| formula | space group | theory | result | expt. |
|---|---|---|---|---|
| tetragonal EuCuTeF | P4/nmm, #129 | r2SCAN+rVV10 | density ρ 7.60 g cm⁻³; cohesive energy E_c 4.56 eV per atom | - |
| monoclinic copper nickel manganese oxide (CuNi7Mn2O10) | C2/m, #12 | r2SCAN+U | net magnetic moment μ 0.35 μ_B/atom | - |
| orthorhombic Ba2MnIF5 | Immm, #71 | r²SCAN | energy above the lowest-energy combination of other phases 24 meV per atom | - |
| cubic calcium hafnium oxide (Ca6HfO8) | Fm-3m, #225 | HSE06 | net magnetic moment μ 0.00 μ_B/atom | - |
| rhombohedral gadolinium copper oxide (GdCuO2) | R-3m, #166 | PBE | density ρ 6.42 g cm⁻³; energy above the lowest-energy combination of other phases -4 meV per atom; cohesive energy E_c 5.68 eV per atom | - |
| orthorhombic NbI3Br | Cmc2_1, #36 | r2SCAN+D4 | E_form -0.71 eV per atom | - |
| tetragonal La-Pt-Al compound LaPt2Al2 | I4/mmm, #139 | r²SCAN | E_form -1.21 eV per atom | - |
| CuVS2 | P63mc | HSE06 | calculated direct band gap 1.31 eV | - |
| cubic zinc manganese oxide (ZnMn3O4) | P-43m, #215 | r2SCAN+U, by a search for non-collinear orders | net magnetic moment (non-collinear calculation) 0.00 μB per formula unit | - |
| trigonal cobalt tin selenide (CoSn3Se8) | P-3m1, #164 | r2SCAN+rVV10 | Se p contribution to the DOS at the Fermi level 85 % | - |
| 2H-WSe2 | P63/mmc | HSE06 | calculated direct band gap 2.03 eV | smallest direct gap = 1.69 eV (0 K, reflectance of the A exciton) |
| BS | R-3m | HSE06 | calculated band gap 2.85 eV | BS (rhombohedral (r-BS), R-3m): optical gap = 3.1 eV (powder, absorption onset at 400 nm, p-type, UV-vis absorption) |
| tetragonal AgBaTeF | P4/nmm, #129 | r²SCAN | net magnetic moment μ 0.00 μ_B/atom | - |
| MgCoO2 | P4/mmm | r2SCAN+U | net magnetic moment μ 0.00 μ_B/atom | - |
| double perovskite cesium silver indium bromide | Fm-3m, #225 | r2SCAN+rVV10 | net magnetic moment μ 0.00 μ_B/atom | - |
| triclinic potassium barium chromium chloride (K2BaCrCl6) | P-1, #2 | r2SCAN+rVV10 | energetic preference for ferromagnetism over the lowest-lying alternative ordering -6 meV per magnetic atom | - |
| monoclinic calcium manganese fluoride (Ca7Mn3F20) | P2/m, #10 | r2SCAN+U | net magnetic moment μ 0.00 μ_B/atom | - |
| orthorhombic Cr2SbAsO6 | Pmc2_1, #26 | r²SCAN | net magnetic moment μ 0.00 μ_B/atom | - |
| tetragonal thorium osmium silicide (ThOsSi3) | I4mm, #107 | r²SCAN | cell volume per atom 17.9 A^3/atom | - |
| cubic inverse Heusler Mn2RhGa | - | r²SCAN | net magnetic moment μ 0.17 μ_B/atom | - |
| tetragonal Pd-Tl-Pb compound PdTl5Pb2 | I4/m, #87 | r²SCAN | E_form -0.05 eV per atom | - |
| monoclinic Mn2Si2O7 | C2/m, #12 | r2SCAN+U+rVV10 | E_form -2.56 eV per atom | - |
| EuIrAl3 | I4mm | r²SCAN | density ρ 7.12 g cm⁻³; cohesive energy E_c 4.65 eV per atom; density of states at the Fermi level 0.69 per eV per atom | - |
| rhombohedral double perovskite Ba2BiTaO6 | - | HSEsol | E_form -2.66 eV per atom | - |